First-principles data

Crystal, Symmetry, experiment, Functional, ΔH_f [eV per atom]
rock-salt CsCl, -, "CsCl (Pm-3m): formation enthalpy -443.1 kJ/mol, or -2.296 eV/atom (298.15 K, evaluated thermochemical data)", vdW-DF-C09, -2.4
trigonal MgHg3O4, P3m1, -, DFT-PBEsol, -0.8
monoclinic Pt2Bi3P, P21, -, PET-OMat-S (machine-learned potential), -0.2
hexagonal AuAg, P-6m2, "Ag0.5Au0.5 (alloy, Fm-3m): formation enthalpy -0.95 kcal/mol, or -0.0412 eV/atom (solid solution)", MACE-MPA-0 (machine-learned potential), 0.0